monoclinic RbCO2N4 [C2/c, #15] by r²SCAN+rVV10 -> elastic shear modulus 9 GPa, modulus of elasticity 25 GPa
orthorhombic PdAs2 [Pnnm, #58] by DFT-r2SCAN -> cell volume per atom 19 A^3/atom [lab value: PdAs2 (Pa-3): volume = 17.87 Å³/atom (diffraction)]
tetragonal MgBaO2 [P4/mmm, #123] by DFT-r2SCAN -> cell volume per atom 17 A^3/atom
Hg4SeS3 [P-43m] by DFT-r2SCAN -> heat of formation -0.2 eV per atom
Sc5C [R-3m] by DFT-r2SCAN (remark: the magnetic order is undecided) -> net magnetic moment μ 0.4 μ_B/atom
tetragonal La2O2Te [I4/mmm, #139] by DFT-HSE06 -> calculated E_gap 2.8 eV
hexagonal Na2O2 [P-62m, #189] by DFT-r2SCAN -> heat of formation -1.2 eV per atom [lab value: formation enthalpy = -510.9 kJ/mol (298 K)]
orthorhombic IrLa3Ge2 [Pnma, #62] by DFT-r2SCAN -> bulk elastic modulus 62 GPa
HfPd12Ge3 [P4/mmm] by DFT-r2SCAN -> theoretical density 11.54 g/cm^3, energy above the convex hull of competing phases 68 meV/atom, cohesive energy 4.68 eV per atom, D(EF) 0.21 per eV per atom
triclinic PtNi7Si8 [P-1, #2] by DFT-r2SCAN -> cell volume per atom 12 A^3/atom
orthorhombic Ga2TcHf2 [Pbam, #55] by DFT-r2SCAN -> bulk elastic modulus 154 GPa
triclinic BiSb7F40 [P-1, #2] by rev-vdW-DF2 -> heat of formation -2.2 eV per atom
monoclinic Ga2Se5 [C2/m, #12], Cl interstitial by the study of a defect (r²SCAN+rVV10, against HSE06's band edges) -> ΔEf of the defect at midgap under optimal growth conditions for its formation 2.02 eV, ΔEf of the interstitial (EF at mid-gap, μ of the pure element) 0.65 eV
rhombohedral Cu3IrMg2 [R-3m, #166], (10-11) facet by DFT-r2SCAN -> work function 3.6 eV
trigonal LiGeSbTe3 [P3m1, #156], (10-13) facet by r²SCAN+rVV10 -> E_surf 0.4 J m⁻²
HfTi2Tc [Immm] by DFT-r2SCAN -> theoretical density 8.88 g/cm^3, energy above the convex hull of competing phases -12 meV/atom, cohesive energy 5.83 eV per atom, D(EF) 0.91 per eV per atom
tetragonal GaMnNi2 [I4/mmm, #139], (1 0 0) facet by DFT-r2SCAN -> E_surf 1.9 J m⁻²
monoclinic MgCl2O8 [P21/c, #14] by r²SCAN+rVV10 -> cell volume per atom 12 A^3/atom [lab value: volume = 12.82 Å³/atom (296 K, diffraction)]
K2Si [R-3m], (01-15) surface by r²SCAN+rVV10 -> E_surf 0.3 J m⁻²
orthorhombic V3ZnO7 [Pnma, #62] by r²SCAN+U -> elastic shear modulus 38 GPa, modulus of elasticity 98 GPa
ZnSiBiSb [R3m], (11-20) surface by r²SCAN+rVV10 -> E_surf 0.5 J m⁻²
tetragonal GaMg2AgS4 [I-42m, #121] by DFT-HSE06 -> calculated minimum direct band gap 3.38 eV, calculated fundamental gap including spin–orbit effects 3.31 eV
TiW7 [Im-3m] by DFT-r2SCAN -> elongation of the Wulff shape 1, flatness of the minimum-surface-energy crystal shape 1, Wulff area fraction of the main facet family 59 %, mean surface energy of the equilibrium morphology 3.51 J m⁻², energy of formation of a 5 nm nanocrystal 0.374 eV per atom, sphericity of the equilibrium crystal shape 0.96
orthorhombic GdTe3 [Cmcm, #63] by optB88-vdW (remark: the magnetic order is undecided) -> largest site-resolved magnetic moment 6.93 μB, μ0M 0.00 T, magnitude of the spin polarization at the Fermi level 0.00 %
orthorhombic TaAcO4 [Cmc21, #36] by DFT-HSE06 -> calculated minimum direct band gap 4.84 eV, calculated fundamental gap including spin–orbit effects 4.68 eV
rhombohedral Na2SnO6H6 [R-3, #148] by r²SCAN+rVV10 -> theoretical density 3.19 g/cm^3, energy above the convex hull of competing phases 8 meV/atom, cohesive energy 3.91 eV per atom [lab value: density = 3.06 g/cm³]
monoclinic SrBa3N2F2 [Cm, #8] by DFT-HSE06 -> heat of formation -1.8 eV per atom
monoclinic Al5Cu4Ni [C2/m, #12], (3 0 -1) facet, ISPIN = 1 by DFT-r2SCAN -> work function 4.6 eV
monoclinic Hf2Lu2O7 [C2/m, #12], Mg interstitial by the study of a defect (r²SCAN, against HSE06's band edges, with one trapped carrier's self-interaction removed) -> ΔEf of the defect at midgap under optimal growth conditions for its formation -1.61 eV, ΔEf of the interstitial (EF at mid-gap, μ of the pure element) -1.88 eV
tetragonal V2SnO6 [P42/mnm, #136] by r²SCAN+rVV10 -> bulk elastic modulus 247 GPa
orthorhombic Ta2Ba2O7 [Cmcm, #63], (1 0 0) facet by the study of adsorption in HSE06 (starting from r²SCAN's structures) -> HSE06 adsorption energy of OH 1.08 eV
Rh2O3(II)-type Fe2O3 by r²SCAN+U -> net magnetic moment μ 0.0 μ_B/atom [lab value: Fe2O3 (γ (maghemite), cubic): saturation moment per atom = 0.48 μB]